compound & space group & case & functional & remark & EA [eV] & experimental value \\
\hline
ordered Cd0.5Zn0.5Te (010) surface & Cm & film 6.6 angstroms in thickness & r2SCAN & - & 3.5 & - \\
orthorhombic SnSe & Pnma & sheet, number of layers: 2 & HSE06@PBE & - & 3.4 & SnSe (orthorhombic (GeS-type, Pnma)): electron affinity 4.03 eV ((100) face, photoemission plus optical absorption) \\
GeTe & - & (11-20) film, around 8 Å in thickness & PBE & - & 4.1 & - \\
In2AlSb2As & P3m1 & (11-20) surface, 8.9 Å film & HSE06 & - & 3.7 & - \\
GeAsSe & - & V_Se^× in a sheet, 24-atom supercell & PBEsol & doubtful & 4.4 & - \\
Ga2AlPAs2 (010) surface & Cm & film 4.0 angstroms in thickness & PBEsol+D3(BJ) & - & 3.7 & - \\
ordered InSbTe2.5Se0.5 & - & sheet & PBEsol & doubtful & 4.5 & - \\
rock-salt BaO (001) surface & - & film 11.2 angstroms in thickness & HSE06@PBE & - & 0.9 & BaO (Fm-3m): electron affinity 1.3 eV \\
ordered Mg0.75Zn0.25O (010) surface & C2/m & film 4.5 angstroms in thickness & PBE & - & 3.7 & - \\
monoclinic KO3Cl (010) surface & - & film 8.4 angstroms in thickness & PBEsol & - & 1.6 & - \\
Ge3N4 & - & (0001) film, around 8 Å in thickness & RPBE & - & 5.0 & - \\
ordered GeSe0.5Te0.5 & P21/m & sheet, 1 ML & LDA & - & 3.8 & - \\